Simulation summary

crystal	symmetry	system	method	result	experiment
YV6Sn6	P6/mmm	-	r2SCAN	density ρ 7.662 g/cm3; mean nearest-neighbour distance 2.798 angstrom; a-axis length 5.482 angstrom; unit-cell edge length c 9.218 angstrom; average distance from V to its 10 nearest neighbors 2.783 angstrom	a = 5.527, c = 9.191 Å (single crystal, single-crystal X-ray diffraction)
AlGa3Sb2As2	Fmm2	-	PBE	largest normal-mode wavenumber at the simulation cell's Brillouin-zone center 306.3 1/cm; Al2SbAs–Ga2SbAs mixing energy (P-4m2 endmembers as reference) 3.227 meV/atom	-
InGaAlBP4	Cm	-	PBEsol	average distance from Ga to its 4 nearest neighbors 2.321 angstrom; average distance from In to its 4 nearest neighbors 2.470 angstrom	-
NiCu5	-	slab cut parallel to the (010) plane, about 11 Å thick, with Ag for the outermost Cu	optB88-vdW	electron work function 4.39 eV	-
Hf2Zr2TiN5	R-3m	-	PBEsol	ΔEf -1.96 eV per atom	-
LiAsSe2	C2/m	(110) surface, 16.3 Å film	PBEsol	mean nearest-neighbour distance 2.468 angstrom; distance between the top and bottom atomic planes of the slab 13.88 angstrom; shortest interatomic distance 2.338 angstrom	-
Pb4S2SeTe	R3m	neutral S-on-Se antisite defect (SSe), under -2% of biaxial strain in the (0001) plane, 32-atom cell, from the pure elements	PET-OMat-S (machine-learned potential)	defect formation energy 0.04 eV	-
ordered Mg0.5Zn0.5O (11-20) surface	R-3m	9.0 Å film	PBEsol	mean nearest-neighbour distance 2.039 angstrom; distance between the top and bottom atomic planes of the slab 7.441 angstrom; shortest interatomic distance 1.997 angstrom	-